Calculated properties

GGA-PBEsol predicts that ordered Ge0.875Si0.125 (P-4m2, tetragonal) has a lowest optical phonon at the zone centre (negative if imaginary) of 66.69 cm⁻¹.
HSE gives B7N2P2As3 (Cm, monoclinic) a formation energy of -0.11 eV per atom.
r²SCAN predicts that Tl2LaAcTe3Se (C2/m, monoclinic) has a volume of 38.2 Å³ per atom.
GLLB-SC gives SnZrS2Se2 (P3m1, trigonal) a mean electron effective mass of 0.46 electron masses.
PET-OMat-S (machine-learned potential) gives Au3PdNi8 (P-6m2, hexagonal) (remark: without LO-TO splitting) a highest zone-center phonon frequency of 240 cm⁻¹.
r²SCAN predicts that hafnium monoxide (I41md, tetragonal) has a calculated band gap of 0.00 eV.
HSE predicts that Sn4Ti2SrBaO12 (I4mm, tetragonal) has a calculated smallest direct gap of 3.148 eV.
HSE gives Be3Mg2SSe4 (R3m, rhombohedral) a density of 3.547 g/cm³, a mean distance to the nearest neighbour of 2.271 Å, a lattice constant a of 3.791 Å, a lattice constant c of 47.80 Å and a mean distance from the Be site to its 4 nearest neighbours of 2.262 Å.
r²SCAN gives Al2CuIr2MnZr2 (Fmm2, orthorhombic) (under biaxial strain of +1.5% in the (100) plane) a volume of 15.4 Å³ per atom.
r²SCAN gives gallium(II) sulfide (R-3m, rhombohedral) (+1.2% [11-20] uniaxial strain) (remark: doubtful) a mean electron effective mass of 0.51 electron masses.
LDA predicts that carbon ditelluride (P-3m1, trigonal) (remark: doubtful: it includes the strain energy of another functional's geometry) has an energy relative to the Pa-3 structure of -93.88 meV/atom.
AM05 gives Co4Ir2MoTa (Amm2, orthorhombic) a calculated band gap of 0.00 eV.
rVV10 gives C6H4F4Br2N2 (P-1, triclinic) (remark: doubtful) a mean electron effective mass of 5.43 electron masses.
BEEF-vdW predicts that RuTa5 (C2/m, monoclinic) (under biaxial strain of -1.5% in the (001) plane, other dimensions fixed) has a density of states within about 0.2 eV of the Fermi level of 0.693 states/eV per atom.
GGA-PBEsol gives ordered Sc0.25Al0.75N (P-43m, cubic) a volume of 11.4 Å³ per atom.
revTPSS predicts that NbAlMg2O6 (Fm-3m, cubic) has a calculated band gap of 1.60 eV.
PBEsol+U predicts that ErZrCo2 (P4/mmm) has a density of states within about 0.2 eV of the Fermi level of 0.748 states/eV per atom, a mean Fermi velocity of 3.254 10⁵ m/s, a spin polarisation near the Fermi level of -3.66 % and a largest spin moment on one atom of 2.939 μB.
GGA-PBEsol predicts that Cr3Ti2Sc (P4/mmm, tetragonal) (under biaxial strain of +1.2% in the (001) plane) (remark: doubtful) has a volume of 15.2 Å³ per atom.
r²SCAN predicts that Ag2CaGe2 (I4/mmm, tetragonal) (under biaxial strain of +1.5% in the (001) plane) has a lattice constant a of 4.384 Å, a lattice constant c of 10.78 Å, a density of 6.432 g/cm³, a mean distance to the nearest neighbour of 2.686 Å, a shortest distance from Ca to its first shell of neighbours of 3.324 Å and a longest distance from Ca to its first shell of neighbours of 3.473 Å. As measured, unstrained Ag2CaGe2 (I4/mmm) has a = 4.33, c = 10.93 Å (diffraction).
MACE-MPA-0 (machine-learned potential) gives Hg2Zn3Se3Te2 (Cm) a formation energy of -0.43 eV per atom.
HSE predicts that MnRh2In (P4/mmm) (-2% biaxial strain in the (001) plane) has a net magnetic moment of 1.21 μB per atom.
evGW0@r²SCAN gives ordered W0.75Mo0.25O3 (I4mm, tetragonal) (+2.4% [100] uniaxial strain) a calculated band gap of 1.10 eV.
r²SCAN+rVV10 gives RuCrMo2N4 (P-3m1, trigonal) (ordered P-3m1 structure with 9% unlike-atom pairs) a density of states within about 0.4 eV of the Fermi level of 0.669 states/eV per atom and an energy relative to the P-3m1 order with 18% unlike pairs of 100.8 meV/atom.
PET-MAD-S 1.6 (machine-learned potential) predicts that ordered Sn0.125Si0.875C (R3m, rhombohedral) (under biaxial strain of +2% in the (0001) plane, other dimensions fixed) has an energy relative to the unstrained cell of 14.14 meV/atom and a mean in-plane stress, positive in tension of 9.893 GPa.
TASK predicts that NaBrF6 (R-3m, rhombohedral) (remark: doubtful) has a mean electron effective mass of 3.97 electron masses.
GGA-PBEsol gives Al3In4N4Sb3 (R3m, rhombohedral) a formation energy of -0.04 eV per atom.
LDA gives PtMo2ReTe8 (P2/m, monoclinic) (remark: doubtful: it includes the strain energy of another functional's geometry) a formation energy of 0.00 eV per atom.
r²SCAN+rVV10 gives PbSiC2 (R3m, rhombohedral) (constrained to the GeSiC2 lattice) a mean distance to the nearest neighbour of 1.897 Å and a mean distance from the Pb site to its first shell of neighbours of 2.438 Å.
TM gives Ba2SO (Cc) (remark: doubtful: it includes the strain energy of another functional's geometry) a formation energy of -2.30 eV per atom.
HSE predicts that Pt4YCa3 (I4/mmm, tetragonal) has a bulk modulus of 78 GPa.
DD-r²SCANH gives IBr3 (P-1, triclinic) a calculated smallest direct gap of 2.861 eV.
HSE03 predicts that In8La2SrBa5 (I4/mmm, tetragonal) (under biaxial strain of +2% in the (100) plane) has a calculated band gap of 0.00 eV.